AgHgSbTe₃ (Cc, monoclinic) was studied in DFT-HSE06, where its theoretical Eg (direct) equals 1.09 eV. Ca5Sn3 (P63/mcm) was studied in DFT-r2SCAN, where its enthalpy of formation equals -0.72 eV/atom. Within r2SCAN+rVV10, Tl₄Nb₂S₁₁ (thallium niobium sulfide) (C2, monoclinic) is found to have a theoretical density of 5.27 g/cm^3, a signed distance to the hull of all other phases (positive above) of 51 meV/atom and an atomisation energy per atom of 3.95 eV/atom. La₃SbSe₃ (C2, monoclinic) was studied in r2SCAN+rVV10, where its magnetization M equals 0.00 μB per atom. Within DFT-PBE, intermetallic W₂Os (I4/mcm, tetragonal) is found to have an enthalpy of formation of 0.26 eV/atom. Within DFT-r2SCAN, V6ReIr (Pm-3) is found to have a magnetization M of 0.00 μB per atom. LiBO2 (I-42d) was studied in the RPA on formation and cohesion (on PBEsol's orbitals), where its RPA atomization energy per atom equals 5.52 eV/atom and its RPA-calculated E_form equals -2.58 eV/atom. As measured, LiBO2 (P21/c) has a formation enthalpy of -246.7 kcal/mol (298 K). Ba₂CuSi₂O₇ (P4̄2₁m, tetragonal) was studied in DFT-r2SCAN (remark: the magnetic order is undecided), where its maximum local moment m_max equals 0.68 μB, its magnetization equals 0.00 T and its magnetic energy difference ΔE = E_other − EFM (lowest-energy other order) equals -6 meV per magnetic atom. Within DFT-r2SCAN, Zr5Co4Sb5 (I-4m2) is found to have an enthalpy of formation of -0.73 eV/atom. Fe₃Al (triiron aluminide) (Fm3̄m, cubic) was studied in DFT-r2SCAN, where its enthalpy of formation equals -0.14 eV/atom. As measured, it has a formation enthalpy of -78 kJ/mol (assessed experimental data). tetragonal cesium azide (species: Os Re, start: crystal) was studied in DFT-r2SCAN, where its energy given off on taking up solid Os equals 0 eV per Os atom, its first-step mass gain due to Os uptake equals 0.0 %, its energy given off on taking up solid Re equals 0.8 eV per Re atom and its first-step mass gain due to Re uptake equals 30.4 %. Within DFT-r2SCAN, intermetallic Ru₂ZrIn (Fm3̄m, cubic) is found to have an enthalpy of formation of -0.45 eV/atom. Within DFT-r2SCAN, Co₂F₇ (cobalt fluoride) (P1, triclinic) is found to have a cell volume per atom of 12.2 Å3/atom. Rb3Au3As2 (R-3m) was studied in DFT-r2SCAN, where its cell volume per atom equals 30.4 Å3/atom. MnRhAs (Pnma) (double counting: fixed, kelvin: 600) was studied in PBEsol+DMFT at 600 K with a fixed double counting, paramagnetic, where its charge gap of the paramagnetic DMFT solution equals 0.0 eV, its maximum single-axis long-lived local moment of the paramagnetic phase from DMFT equals 3.6 μB and its maximum DMFT instantaneous local moment √⟨m_z²⟩ equals 3.73 μB. Within the Bethe-Salpeter equation (on r2SCAN's bands, from HSE06's gap), KB₅O₇(OH)₂·H₂O (P2₁/c, monoclinic) (gap: HSE06) is found to have a first optically allowed excitonic transition energy (using the HSE06 bandgap) of 6.91 eV. FeHfTe (P-3m1) was studied in r2SCAN+rVV10, where its cell volume per atom equals 23.4 Å3/atom. Within DFT-PBE, Mg₅Be₂B₁₃ (magnesium beryllium boride) (R3̄m, rhombohedral) is found to have a compression modulus of 153 GPa. rock-salt HfC (Fm-3m) (no spin) was studied in DFT-r2SCAN, where its theoretical density equals 12.66 g/cm^3, its atomisation energy per atom equals 8.07 eV/atom and its density of states at the Fermi level equals 0.115 per eV per atom. Experiment gives HfC (B1, Fm-3m) a cohesive energy of 1510 kJ/mol. Experiment gives HfC (NaCl type, Fm-3m) a density of 12.52 g/cm³ (X-ray). FeVO3(OH) (P21/c) was studied in a test of r2SCAN+U's magnetic order (no splitting calculated), where its HSE06-calculated average altermagnetic (AM) splitting of opposite-spin bands equals 0.000 eV. intermetallic RbMgBi (P4/nmm, tetragonal) was studied in r2SCAN+rVV10, where its enthalpy of formation equals -0.62 eV/atom. Within an optimally tuned hybrid (PBE-based), NaScSi2O6 (C2/c) is found to have a theoretical difference between the minimum direct gap and the fundamental gap with the optimally tuned hybrid functional of 0.04 eV, a tuned fraction of short-range exact exchange of 35.0 % and a mean-square spread of the Wannier orbital chosen for optimal tuning of 0.92 Å². Within DFT-r2SCAN, Cs₂PaTaO₆ (cesium protactinium tantalum oxide) (Fm3̄m, cubic) is found to have a magnetization M of 0.00 μB per atom. Within r2SCAN+U, Hg₂SiO₄ (I4₁/a, tetragonal) is found to have a magnetization M of 0.00 μB per atom. FeRhO₃ (iron rhodium oxide) (R3m, rhombohedral) was studied in r2SCAN+U, where its magnetization M equals 0.00 μB per atom. intermetallic CeNi₂Al₅ (Immm, orthorhombic) was studied in DFT-PBE, where its enthalpy of formation equals -0.57 eV/atom. KBrF2 (R-3m) was studied in DFT-PBE, where its theoretical Eg (direct) equals 2.64 eV. Within DFT-r2SCAN, U₂TaC₃ (uranium tantalum carbide) (P6̄m2, hexagonal) is found to have a theoretical density of 14.27 g/cm^3, a signed distance to the hull of all other phases (positive above) of 3 meV/atom, an atomisation energy per atom of 7.44 eV/atom and a density of states at the Fermi level of 0.78 per eV per atom. Mn₂CrBrCl₅ (P1, triclinic) was studied in r2SCAN+U+rVV10 (remark: the magnetic order is undecided), where its magnetization M equals 0.00 μB per atom. LiCuMgS₂ (lithium copper magnesium sulfide) (P3m1, trigonal) was studied in DFT-PBEsol, where its magnetization M equals 0.00 μB per atom. MoSeS (molybdenum sulfide selenide) (P3m1, trigonal) was studied in optB86b-vdW, where its enthalpy of formation equals -0.81 eV/atom. GdSI (P21/c) was studied in r2SCAN+D3, where its enthalpy of formation equals -2.03 eV/atom.